DFT results

Within r2SCAN-L, empressite (AgTe) is found to have an a-axis lattice constant of 20.286 Å, a lattice parameter b of 8.991 Å and a c-axis lattice parameter of 4.768 Å. Experimentally, AgTe (Pnma) has a = 20.1, b = 8.882, c = 4.614 Å (diffraction, on the paper's own axes).
Within r2SCAN, skutterudite RhAs3 is found to have a cohesive energy E_coh of 4.01 eV per atom.
half-Heusler LuPtBi was studied in LAK, where its v_L equals 3.42 km/s, its S-wave velocity V_S equals 1.85 km/s and its Debye temperature θ_D equals 209 K. As measured, it has a Debye temperature of 190 K (cubic half-Heusler, calorimetric, specific heat).
Within r2SCAN+D4, β-Ga2O3 [C2/m] is found to have a modulus of elasticity in shear (isotropic) of 80.4 GPa, an effective isotropic Young modulus Y of 211 GPa, a polycrystalline Poisson's ratio ν of 0.311, a single-crystal elastic constant C11 of 247 GPa, a single-crystal elastic constant C12 of 127 GPa and a single-crystal elastic constant C13 of 143 GPa. In experiments on it, the shear modulus is 88 GPa (β, Voigt average from measured single-crystal stiffnesses), the Young's modulus is 228 GPa (β, Voigt average from measured single-crystal stiffnesses) and the Poisson's ratio is 0.295 (β, Voigt average from measured single-crystal stiffnesses).
willemite (Zn2SiO4) was studied in r2SCANh, where its computed band-gap energy equals 4.48 eV. When it is measured, the band gap is 5.4 eV (willemite).
fluorite-type SrF2 was studied in r2SCAN+D3, where its average volume per atom equals 16.0 Å^3/atom. As measured, it has a volume of 15.54 Å³/atom (diffraction).
Within RPBE, cubic CoO [Fm-3m, No. 225] is found to have an a-axis lattice constant of 4.294 Å. Experiment gives it a = 4.27 Å (fcc lattice).
Within SCAN, Li(H2SeO3)(HSeO3) [Pc] is found to have a computed smallest direct gap of 4.81 eV. Experimentally, it has an optical gap of 4.9 eV (single crystal, 293 K, optical absorption edge).
spinel HgCr2Se4 was studied in AM05, where its heat of formation equals -0.38 eV per atom.
zinc-blende InAs [F-43m] was studied in r2SCANh, where its a-axis lattice constant equals 6.091 Å. As measured, it has a = 6.06 Å (cubic).
Ba3ZnSb2O9 [P63/mmc] was studied in revPBE+D3 (remark: of the electrons alone, at long wavelengths), where its real part of the refractive index equals 2.08 and its refractive index anisotropy (Δn) equals 0.0403.
Within rVV10, iseite (Mn2Mo3O8) is found to have a heat of formation of -1.96 eV per atom.
ZnTa2O6 [P42/mnm] was studied in B3LYP, where its a-axis lattice constant equals 4.783 Å and its c-axis lattice parameter equals 9.266 Å.
Within PBE+D3, scheelite-type SrWO4 is found to have a static k value of 9.3. As measured, SrWO4 (I41/a) has a static permittivity of 7.9 (ceramic, microwave frequency).
Within SCAN, CsB3O5 [P212121, No. 19] is found to have an average volume per atom of 13.4 Å^3/atom. In experiments on it, the volume is 13.35 Å³/atom (diffraction).
Within r2SCAN+rVV10, C15 LaRu2 [Fd-3m] is found to have a spin moment at the La site of 0.03 μ_B and a spin moment at the Ru site of 0.18 μ_B.
Pb2(VO)3(SeO3)5 [Pnma, No. 62] was studied in BLYP (remark: it relaxed far from the starting structure; in its own antiferromagnetic order), where its magnetic moment per atom equals 0.00 μB/atom.
B2 ScIr [Pm-3m] was studied in rev-vdW-DF2, where its magnetic moment per atom equals 0.00 μB/atom.
Within vdW-DF3-opt2, K2AgIn3Se6 [C2/c] is found to have a computed smallest direct gap of 0.98 eV.
alpha-SbO2 was studied in vdW-DF3-opt2, where its a-axis lattice constant equals 5.496 Å, its lattice parameter b equals 4.860 Å and its c-axis lattice parameter equals 11.856 Å. Measurements on it find a = 5.444, b = 4.809, c = 11.769 Å (cervantite (orthorhombic), 300 K, powder XRD full-profile refinement, on the paper's own axes).
Within rVV10, 3R-AgGaO2 is found to have an a-axis lattice constant of 3.047 Å and a c-axis lattice parameter of 18.880 Å. Experiment gives it a = 2.989, c = 18.523 Å (3-layer polytype, powder XRD).
Within vdW-DF2, tetragonal Na3SbS4 [P-421c, No. 114] is found to have an average volume per atom of 25.0 Å^3/atom. As measured, it has a volume of 23.39 Å³/atom (diffraction).
TaCl5 [C2/m] was studied in rev-vdW-DF2, where its computed smallest direct gap equals 2.67 eV.
Ga4SnS7 [Pc, No. 7] (geometry: r2SCAN) was studied in r2SCAN0, where its computed band-gap energy equals 4.19 eV. As measured, Ga4SnS7 (Pc) has a band gap of 3.1 eV (monoclinic).
CsBa2SnS4Cl [P21/c, No. 14] was studied in r2SCAN+rVV10, where its heat of formation equals -1.87 eV per atom.
Within revPBE, Bi2I4O13 [P212121] is found to have a computed smallest direct gap of 3.22 eV.
Within PBEsol, Nb3Se5Cl7 [P21/m, No. 11] is found to have a computed band-gap energy of 0.86 eV. As measured, it has a band gap of 1.49 eV (monoclinic, 300 K).
Within r2SCAN, Ba2YTaO6 [Fm-3m, No. 225] (crystal structure from r2SCAN with D4 dispersion) (remark: of the electrons alone, at long wavelengths) is found to have a real part of the refractive index of 2.06 and a refractive index anisotropy (Δn) of 0.000.
Within PBE0, rock-salt LiI is found to have an a-axis lattice constant of 5.999 Å. In experiments on LiI (Fm-3m), a = 6.012 Å (300 K).
InPS4 [I-4, No. 82] was studied in MS2, where its heat of formation equals -0.42 eV per atom.
Within vdW-DF3-opt2, Ti2AlC MAX phase [P63/mmc, No. 194] is found to have a compression modulus of 142 GPa. When it is measured, the bulk modulus is 144 GPa (polycrystal, ultrasonic speeds of sound).
Within r2SCAN+rVV10, double perovskite Cs2TlAgBr6 is found to have an a-axis lattice constant of 11.046 Å. Experiment gives it a = 11.08 Å.